{"formula": "La₂NiZn", "sg": "Amm2, No. 38", "case": "+1.5% isotropic strain within the (001) plane", "xc": "PET-OMat-S (machine-learned potential)", "mean atomic volume [Å^3/atom]": 25.7}
{"formula": "NaSbS₂", "sg": "R3m, No. 160", "xc": "r²SCAN", "directionally averaged hole effective mass (harmonic mean) [m₀]": 0.784}
{"formula": "MgMoF₆", "sg": "R3̄, No. 148", "xc": "r²SCAN", "remark": "doubtful: it relaxed to a cell whose proportions differ from the given one's by over 8%", "minimum optical phonon frequency ω_min at the Γ point (imaginary modes negative) [cm^-1]": 102.8}
{"formula": "Ti3Pt4", "sg": "I4/mmm", "xc": "MACE-MPA-0 (machine-learned potential)", "GH [GPa]": 48.75, "aggregate Young's modulus Y (VRH) [GPa]": 133.2, "elastic constant C11 [GPa]": 186.6, "elastic constant C12 [GPa]": 168.9, "elastic constant C13 [GPa]": 139.2, "elastic constant C33 [GPa]": 226.5}
{"formula": "ScNiSn", "sg": "P6₃mc, No. 186", "xc": "GGA-PBEsol", "mean atomic volume [Å^3/atom]": 17.7, "measured": "ScNiSn (Pnma): volume = 18.03 Å³/atom (diffraction)"}
{"formula": "Cu₅Ga", "sg": "Cmmm, No. 65", "case": "+2% isotropic strain within the (001) plane", "xc": "HSE06", "remark": "doubtful", "energy difference ΔE with respect to the unstrained lattice [meV/atom]": 1.453}
{"formula": "Hf₂TiN₂", "sg": "R3̄m, No. 166", "xc": "r²SCAN", "unit-cell edge length a [angstrom]": 3.149, "c lattice constant [angstrom]": 22.67, "crystal density [g/cm3]": 11.08, "average nearest-neighbor distance ⟨dNN⟩ [angstrom]": 2.199, "distance from titanium to the closest atom in its first coordination shell [angstrom]": 2.177, "maximum first-shell Ti–neighbour separation r_max [angstrom]": 2.177}
{"formula": "CaSc₂Au₃", "sg": "P4/mmm, No. 123", "xc": "HSE06", "mean atomic volume [Å^3/atom]": 20.9}